DFT results

crystal, symmetry, system, theory, remark, result, experiment
IrAu2Zn5(100) slab, I4/mmm, 10.0 Å film, r2SCAN meta-GGA, "doubtful: the cells may differ in a second way, such as a distortion that only some of them made, so their differences needn't come from the stated change", work function Φ 4.60 eV, -
SrNiAgGe, P4/nmm, -, r2SCAN meta-GGA, doubtful: it includes the strain energy of another functional's geometry, ΔEf -0.35 eV/atom, -
Sn7ZnO8, Amm2, "Al_Sn defect (site 2 of 5), 1 in 14", HSE06+D3(BJ), doubtful: it includes the strain energy of another functional's geometry, substitutional energy -1.57 eV, -
MgMnAu2, P4/mmm, -, HSE06 hybrid DFT, doubtful: it includes the strain energy of another functional's geometry, ΔEf -0.46 eV/atom, -
Pd8Sn, I4/mmm, -, SevenNet-l3i5 (machine-learned potential), without LO-TO splitting, highest phonon wavenumber at q = 0 (without LO–TO splitting) 167 cm^-1, -
Sc8InS4, I4/m, "neutral V_Sc defect (site 1 of 2), 26-atom cell, from the pure elements", HSE06 hybrid DFT, doubtful: it includes the strain energy of another functional's geometry, E_form 2.01 eV, -
Hf2TaC2N(11-20) slab, P3m1, 8.0 Å film, HSE12s, -, work function Φ 3.23 eV, -
CaPdNiAl5(100) slab, Imm2, 9.8 Å film, r2SCAN meta-GGA, -, work function Φ 4.12 eV, -
Hf2VPtN, P4/mmm, "neutral Va_Pt defect, 30-atom cell, from the pure elements", r2SCAN meta-GGA, -, E_form 3.72 eV, -
ordered Ta1.5Nb0.5O5, P1, "neutral V_O defect (site 1 of 10), 28-atom cell, from the pure elements", r2SCAN meta-GGA, -, E_form 6.58 eV, -
Au3Ag2In3, P63/mcm, -, r2SCAN meta-GGA, -, lattice parameter a 8.101 Å; length of lattice vector c 5.781 Å; ρ 11.64 g/cm³; average nearest-neighbor distance 2.759 Å; smallest interatomic separation 2.715 Å, -
Th2Ge(101) slab, I4/mcm, 6.9 Å film, r2SCAN meta-GGA, -, specific surface energy 1.34 J/m², -
LaCoGe2, -, "(001)-oriented film, about 8 Å thick, with Ni for the outermost Co", HSE06 hybrid DFT, -, density of electronic states g(E) within roughly 0.2 eV on either side of the Fermi level 0.394 states/eV per atom, -
ScAgF4(010) slab, P21/c, 12.9 Å film, AM05, -, electron affinity χ 3.70 eV, -
Zr2InC, R-3m, "neutral V_In defect, 52-atom cell", HSE06 hybrid DFT, -, density of electronic states g(E) within roughly 0.4 eV on either side of the Fermi level 0.282 states/eV per atom, -
Ti5In2Bi(100) slab, I4/mmm, 10.4 Å film, DFT-LDA, -, density of electronic states g(E) within roughly 0.2 eV on either side of the Fermi level 1.129 states/eV per atom, -
ordered CdSe0.75Te0.25, Amm2, "Sb_Te defect, 1 in 4", HSE06 hybrid DFT, -, calculated largest gap near EF 0.423 eV; calculated energy of the lowest unoccupied state relative to the highest occupied state 0.000 eV, -
In2BSb3, I-4m2, "S_Sb defect (next to 2 B), 1 in 15", DFT-LDA, "doubtful: a missing or small moment may come from starting with too little spin, or none", density of electronic states g(E) within roughly 0.4 eV on either side of the Fermi level 0.173 states/eV per atom, -
MgScNi, P4/mmm, "neutral V_Ni defect, 24-atom cell", r²SCAN-L, -, density of electronic states g(E) within roughly 0.4 eV on either side of the Fermi level 0.685 states/eV per atom, -
Ga2Al3BSb4As2, Cm, -, HSE06 hybrid DFT, doubtful: it includes the strain energy of another functional's geometry, Ga2Al3BAs6–Ga2Al3BSb6 mixing energy (Cm endmembers as reference) 25.13 meV per atom, -
RbNbCl6, R-3m, "Cs_Rb defect, 25% Cs", DFT (PBEsol), -, calculated largest gap near EF 1.946 eV; calculated energy of the lowest unoccupied state relative to the highest occupied state 1.946 eV, -
ThSiSe, I4/mmm, "Sb_Si defect, 1 in 10", GAM, doubtful: it includes the strain energy of another functional's geometry, substitutional energy -0.57 eV, -
LiNbO3-type MgTiO3(11-20) slab, R3c, 5.1 Å film, r²SCAN+D3(BJ), -, specific surface energy 1.66 J/m², -
Mg2AuGaSe4(100) slab, I-42m, 14.8 Å film, HSE06 hybrid DFT, -, calculated Eg (direct) 2.172 eV, -
wolframite-type NiMoO4, P2/c, "Bi_Ni defect, 1 in 4", HSE06 hybrid DFT, not the ground state, calculated largest gap near EF 1.626 eV; calculated energy of the lowest unoccupied state relative to the highest occupied state 0.422 eV; total magnetic moment per cell 5 μB; largest local spin magnetic moment μ_spin 1.728 μB, "undoped NiMoO4 (P2/c): band gap = 1.7 eV (polycrystal, 295 K, optical reflectance edge)"
Ti5Te(100) slab, Cmmm, 8.1 Å film, DFT-LDA, -, work function Φ 3.86 eV, -
MgNi2In, -, "(10-10) film, about 11 Å thick (on the ordered crystal's own axes), with Al for the outermost In", HSE06 hybrid DFT, -, work function Φ 4.30 eV, -
MgTaRu2(110) slab, Fm-3m, 4.4 Å film, r2SCAN meta-GGA, -, density of electronic states g(E) within roughly 0.2 eV on either side of the Fermi level 1.270 states/eV per atom, -
In5NP4, I-4, "neutral In_P defect, 30-atom cell, from the pure elements", DFT (PBEsol), -, E_form 2.47 eV, -
ordered TiCoCuGa0.5Al0.5, P-4m2, "neutral Ga_Cu defect, 32-atom cell", r2SCAN meta-GGA, -, density of electronic states g(E) within roughly 0.4 eV on either side of the Fermi level 0.681 states/eV per atom, -
YRhGa(010) slab, Pnma, 8.5 Å film, HSE06 hybrid DFT, -, density of electronic states g(E) within roughly 0.2 eV on either side of the Fermi level 0.549 states/eV per atom, -
RaAg2SnSe4, I222, "(100) surface, 10.5 Å film", BEEF-vdW, "doubtful: the cells may differ in a second way, such as a distortion that only some of them made, so their differences needn't come from the stated change", ionization potential (IP) 5.44 eV, -